DFT results

With r2SCAN meta-GGA, we obtain for cubic F6HfSr (Fm-3m) a volume of 22 Å³ per atom. When F6HfSr (P21/c) is measured, the volume is 15.94 Å³/atom (293 K, diffraction).